Calculated properties

| crystal | symmetry | case | method | result | observed |
|---|---|---|---|---|---|
| β-silicon nitride | P63/m | oxygen-for-nitrogen substitution (site 1 of 2), 1 out of 16 | GGA-PBE | length of lattice vector a 7.682 Å; lattice parameter c 2.939 Å; doped-site bond distance d_avg, averaged over the 3 nearest neighbours 1.825 Å; volume change per atom 1.098 % | - |
| tetrataenite (NiFe) | - | - | GGA-PBEsol | length of lattice vector a 2.474 Å; lattice parameter c 3.525 Å; mass per unit volume 8.817 g/cm^3; average nearest-neighbour interatomic distance 2.474 Å; minimum nearest-neighbour distance 2.474 Å | a = 2.533, c = 3.582 Å (tetrataenite, tetraauricupride type, primitive tetragonal cell, Z=1); NiFe (tetrataenite, P4/mmm): density = 8.28 g/cm³ |
| CSi3 | R3m | - | GGA-PBE | length of lattice vector a 3.401 Å; lattice parameter c 17.74 Å | - |
| Ti7CN6 | R-3m | zirconium-for-titanium substitution (site 2 of 4), dopant: Zr, 4.76% | GGA-PBEsol | length of lattice vector a 2.996 Å; lattice parameter c 51.37 Å; doped-site bond distance d_avg, averaged over the 6 nearest neighbours 2.203 Å; volume change per atom 1.470 % | - |
| rutile tin dioxide | - | indium-for-tin substitution, 1 out of 8 | GGA-PBE | length of lattice vector a 4.851 Å; lattice parameter c 3.250 Å; doped-site bond distance d_avg, averaged over the 6 nearest neighbours 2.165 Å; volume change per atom 1.674 % | - |
| BiBr3 | C2/m | Si substituting for Bi, 1 in 8 | r2SCAN+D3(BJ) | length of lattice vector a 7.082 Å; b 12.26 Å; lattice parameter c 6.831 Å; doped-site bond distance d_avg, averaged over the 6 nearest neighbours 2.574 Å; volume change per atom -2.408 % | - |
| orthorhombic strontium hafnate | Pnma | - | GGA-PBEsol | length of lattice vector a 5.766 Å; b 8.114 Å; lattice parameter c 5.735 Å; mass per unit volume 7.775 g/cm^3; average nearest-neighbour interatomic distance 2.159 Å; minimum nearest-neighbour distance 2.070 Å | a = 5.765, b = 8.134, c = 5.752 Å (powder, neutron diffraction, on the paper's own axes), density = 7.6 g/cm³ (orthorhombic perovskite) |
| In2AlP2As | P3m1 | - | GGA-PBE | length of lattice vector a 4.153 Å; lattice parameter c 10.21 Å | - |
| CuIn2O4 | I41/amd | zinc-for-indium substitution, 1 out of 8 | GGA-PBEsol | length of lattice vector a 6.255 Å; lattice parameter c 8.826 Å; doped-site bond distance d_avg, averaged over the 6 nearest neighbours 2.119 Å; volume change per atom -2.448 % | - |
| SnSi3 | R3m | - | GGA-PBEsol | length of lattice vector a 4.034 Å; lattice parameter c 19.86 Å | - |
| TiTaAlC | P-3m1 | - | GGA-PBEsol | length of lattice vector a 3.056 Å; lattice parameter c 13.76 Å | - |
| LiTlGe | P63mc | Sn substituting for Tl, 25% Sn | GGA-PBEsol | length of lattice vector a 4.552 Å; lattice parameter c 7.239 Å; doped-site bond distance d_avg, averaged over the 10 nearest neighbours 3.055 Å; volume change per atom 0.465 % | - |
| In3Ga2Al3N8 | Pm | - | r²SCAN | length of lattice vector a 5.760 Å; b 3.271 Å; lattice parameter c 10.58 Å; lattice angle β of the conventional cell 90.07 deg | - |
| frankdicksonite (barium fluoride) | - | - | r²SCAN | length of lattice vector a 6.187 Å | a = 6.2 Å |
| PtNiSi2 | Pmc21 | copper-for-nickel substitution, 1 out of 8 | GGA-PBE | length of lattice vector a 3.497 Å; b 5.863 Å; lattice parameter c 5.411 Å; doped-site bond distance d_avg, averaged over the 10 nearest neighbours 2.580 Å; volume change per atom 0.730 % | - |
| Li2Pd4ZnSn | R-3m | silver-for-zinc substitution, 1 out of 4 | r²SCAN | length of lattice vector a 4.372 Å; lattice parameter c 21.34 Å; doped-site bond distance d_avg, averaged over the 8 nearest neighbours 2.742 Å; volume change per atom 1.309 % | - |
| Nb2CN | R-3m | - | r²SCAN | length of lattice vector a 3.149 Å; lattice parameter c 15.47 Å | - |
| 3R-molybdenum diselenide | - | sulfur-for-selenium substitution (site 2 of 2), 1 out of 24 | r2SCAN+D3(BJ) | length of lattice vector a 3.299 Å; lattice parameter c 19.43 Å; doped-site bond distance d_avg, averaged over the 3 nearest neighbours 2.403 Å; volume change per atom -0.433 % | - |
| InGa3N4 | Pc | carbon-for-nitrogen substitution (site 4 of 4), dopant: C, 6.25% | GGA-PBE | length of lattice vector a 6.353 Å; b 5.741 Å; lattice parameter c 6.319 Å; doped-site bond distance d_avg, averaged over the 4 nearest neighbours 2.039 Å; volume change per atom 0.645 % | - |
| Mo4S2Se5Te | P3m1 | chlorine-for-sulfur substitution (site 1 of 2), 1 out of 6 | r2SCAN+D3(BJ) | length of lattice vector a 3.303 Å; lattice parameter c 25.91 Å; doped-site bond distance d_avg, averaged over the 3 nearest neighbours 2.535 Å; volume change per atom 0.190 % | - |
| δ′-niobium nitride | - | - | GGA-PBE | length of lattice vector a 2.984 Å; lattice parameter c 5.567 Å; mass per unit volume 8.273 g/cm^3; average nearest-neighbour interatomic distance 2.215 Å; minimum nearest-neighbour distance 2.215 Å | a = 2.967, c = 5.538 Å (diffraction); NbN (cubic, Fm-3m): density = 8.47 g/cm³ (298 K) |
| HfMoO5 | Pm | - | GGA-PBEsol | length of lattice vector a 3.913 Å; b 3.762 Å; lattice parameter c 6.454 Å; mass per unit volume 6.263 g/cm^3; average nearest-neighbour interatomic distance 1.878 Å; mean bond length at the Mo site for 6-fold coordination 1.919 Å | - |
| Ti5Al2C3 | R-3m | - | GGA-PBE | length of lattice vector a 3.074 Å; lattice parameter c 48.61 Å | a = 3.064, c = 48.23 Å (powder, X-ray diffraction) |
| FeB-type LaSi | Pnma | Al substituting for Si, 1 in 16 | GGA-PBEsol | length of lattice vector a 8.358 Å; b 3.980 Å; lattice parameter c 6.002 Å; doped-site bond distance d_avg, averaged over the 2 nearest neighbours 2.554 Å; volume change per atom 0.786 % | - |
| HfNbCrN3 | P3m1 | - | GGA-PBE | length of lattice vector a 3.168 Å; lattice parameter c 7.323 Å | - |
| vacancy-ordered double perovskite cesium hexabromostannate | Fm-3m | - | r²SCAN | length of lattice vector a 10.98 Å; mass per unit volume 4.338 g/cm^3; average nearest-neighbour interatomic distance 2.908 Å; minimum nearest-neighbour distance 2.630 Å | a = 10.79 Å (J1_1 (K2PtCl6 type), diffraction) |
| SnSiGe2 | Pm | - | GGA-PBEsol | length of lattice vector a 7.144 Å; b 4.116 Å; lattice parameter c 10.06 Å | - |
| ZrHfSi2 | P21/m | germanium-for-silicon substitution (next to 3 Hf, 2 Si and 4 Zr), 1 out of 16 | GGA-PBEsol | length of lattice vector a 5.247 Å; b 3.770 Å; lattice parameter c 6.892 Å; doped-site bond distance d_avg, averaged over the 9 nearest neighbours 2.715 Å; volume change per atom 0.382 % | - |
| Pb2SSe | R-3m | - | GGA-PBEsol | length of lattice vector a 4.238 Å; lattice parameter c 20.76 Å; mass per unit volume 8.105 g/cm^3; average nearest-neighbour interatomic distance 2.978 Å; minimum nearest-neighbour distance 2.958 Å | - |
| rock salt yttrium phosphide | Fm-3m | - | GGA-PBE | length of lattice vector a 5.666 Å; mass per unit volume 4.377 g/cm^3; average nearest-neighbour interatomic distance 2.833 Å; mean bond length at the P site for 6-fold coordination 2.833 Å | a = 5.661 Å (X-ray diffraction), density = 4.32 g/cm³ (X-ray) |
| W4S3Te5 | Cm | antimony-for-tellurium substitution (site 2 of 5), dopant: Sb, 10% | rev-vdW-DF2 | length of lattice vector a 27.52 Å; b 3.404 Å; lattice parameter c 5.887 Å; doped-site bond distance d_avg, averaged over the 3 nearest neighbours 2.785 Å; volume change per atom -0.293 % | - |
| Sn5Ge11 | P3m1 | bismuth-for-tin substitution (site 4 of 5), dopant: Bi, 20% | GGA-PBEsol | length of lattice vector a 4.211 Å; lattice parameter c 28.11 Å; doped-site bond distance d_avg, averaged over the 4 nearest neighbours 2.773 Å; volume change per atom 2.294 % | - |